Computed values

Ni2AgS4 (nickel silver sulfide) (P2/m, No. 10), -0.8% isotropic strain within the (001) plane by r²SCAN → lattice parameter a 5.947 Å, lattice constant b 6.903 Å, c-axis lattice parameter 6.464 Å, density ρ 4.952 g/cm3, ⟨d_NN⟩ 2.267 Å, shortest bond length from Ag to its first coordination sphere 2.465 Å
Cd3 S3 Te1 Zn1 (P3m1, No. 156), at 4 gigapascals by r²SCAN → lattice parameter a 4.078 Å, c-axis lattice parameter 13.63 Å, density ρ 5.296 g/cm3, ⟨d_NN⟩ 2.462 Å
MgGe2 (magnesium germanide) (R-3m, No. 166) by PBEsol → lattice parameter a 3.908 Å, c-axis lattice parameter 14.02 Å, density ρ 4.555 g/cm3, ⟨d_NN⟩ 2.648 Å, smallest separation between any magnesium atom and another atom 2.855 Å
FeTi2S4 (iron titanium sulfide) (C2/m, No. 12), at 2 gigapascals by PBEsol → lattice parameter a 12.17 Å, lattice constant b 3.304 Å, c-axis lattice parameter 5.634 Å, density ρ 4.598 g/cm3, ⟨d_NN⟩ 2.285 Å, average Fe-site bond length (6 nearest neighbors) 2.248 Å; vs experiment: FeTi2S4 (C2/m): a = 12.943, b = 3.437, c = 5.953 Å (powder, on the paper's own axes); FeTi2S4 (heideite, C2/m) at ambient pressure: density 3.95 g/cm³